With rigid-ion Morse (force field), we obtain for magnesium aluminate (Imma) (+2.4% (010) biaxial strain, out-of-plane dimension fixed) (remark: without LO-TO splitting) a maximum zone-center phonon frequency (no LO-TO splitting) of 827 1/cm. In the lab, unstrained MgAl2O4 (cubic spinel, Fd-3m) shows a highest zone-centre phonon of 782 cm⁻¹ (single crystal, Raman spectroscopy).
With LDA, we obtain for aluminum monoxycarbide (P-6m2) (at 6 GPa) (remark: without LO-TO splitting) a maximum zone-center phonon frequency (no LO-TO splitting) of 800 1/cm.
Calculations on ordered GaP0.75As0.25 (P-4m2) with PBE yield a lowest zone-centre optic mode frequency (negative when imaginary) of 77.16 1/cm.
With WC, we obtain for ordered CdS0.5Se0.5 (P-6m2) (+2.4% (0001) biaxial strain) a computed band gap of 0.0 eV.
Calculations on YIn2N3 (Immm) with GW (G0W0@PBEsol) yield a computed band gap of 0.7 eV.
Calculations on ordered IrGe0.5Si0.5 (Pmn21) with SCAN (remark: doubtful: it includes the strain energy of another functional's geometry) yield a formation energy per atom of -0.5 eV/atom.
With PBE, we obtain for SrNiGa3 (Cmcm) a net spin moment of 0.0 μ_B/atom.
Calculations on HgMnSSe (Cm) (+1.5% (001) biaxial strain) with PBEsol yield a net spin moment of 0.0 μ_B/atom.
With PBE, we obtain for zinc-blende boron phosphide (F-43m) (remark: without LO-TO splitting) a maximum zone-center phonon frequency (no LO-TO splitting) of 800 1/cm. In experiments on BP (F-43m), the highest zone-centre phonon is 794 cm⁻¹ (zinc blende, 300 K, Raman scattering).
Calculations on zirconium carbosulfide MAX phase (+2.4% (11-20) biaxial strain) with revTPSS yield an average DOS within approximately ±0.2 eV of the Fermi level of 0.203 states/eV per atom.
With PBEsol, we obtain for GaAlN2 (P3m1) (+0.5% uniaxial strain along [1-100]) an average transverse strain of -0.123 %.
Calculations on beta-bismuth monoiodide ([100] axis strained by +3%, remaining dimensions unchanged) with HSE06@PBE yield a computed band gap of 1.0 eV. Measurements on BiI (C2/m) find a band gap of 0.12 eV (at 316 K, by angle-resolved photoemission, on a single crystal).
Calculations on cubic trivanadium silicide (+2% (001) biaxial strain) with PBE yield a volume per atom of 13 Å³/atom. Measurements on unstrained V3Si (Pm-3n) find a volume of 13.03 Å³/atom (diffraction).
Calculations on Cd2ZrSiO6 (Fm-3m) with MACE-MPA-0 (machine-learned potential) (remark: without LO-TO splitting) yield a maximum zone-center phonon frequency (no LO-TO splitting) of 853 1/cm.
Calculations on cubic strontium titanate with LDA yield a volume per atom of 12 Å³/atom. In experiments on SrTiO3 (Pm-3m), the volume is 11.91 Å³/atom (diffraction).
Calculations on CuGe2SnO5 (P3m1) with r2SCAN+rVV10 yield an average DOS within approximately ±0.2 eV of the Fermi level of 0.209 states/eV per atom, a spin polarization near the Fermi level of -35.97 % and a largest local magnetic moment (spin contribution) of 0.152 μ_B.
With LDA, we obtain for antimony trisulfide (R-3m) a volume per atom of 23 Å³/atom. Experiment gives Sb2S3 (Pnma) a volume of 24.41 Å³/atom (diffraction).
Calculations on M'-lutetium tantalate (+1% (001) biaxial strain) with PBE yield a computed band gap of 4.1 eV.
Calculations on β-germanium nitride with PBEsol (remark: without LO-TO splitting) yield a maximum zone-center phonon frequency (no LO-TO splitting) of 890 1/cm. As measured, Ge3N4 (Fd-3m) has a highest zone-centre phonon of 854 cm⁻¹ (polycrystal, Raman).
With LDA, we obtain for Sc2Ge2Se5 (P-3m1) a volume per atom of 22 Å³/atom.
With PBEsol, we obtain for W5Nb (Cmmm) a volume per atom of 16 Å³/atom.
With r2SCAN, we obtain for In4GaAlP6 (Cm) (-3% uniaxial strain parallel to [100]) a directional harmonic mean hole mass ⟨1/mh*⟩⁻¹ of 0.238 m0.
With LDA, we obtain for NiIr (Fd-3m) (remark: doubtful: the average over energy may be far from the value at the Fermi level itself, and can even change the other way) an average DOS within approximately ±0.4 eV of the Fermi level of 1.513 states/eV per atom.
Calculations on CuH2N (I-4) (at 2 GPa) with r2SCAN yield an electron band mass of 1.49 m0.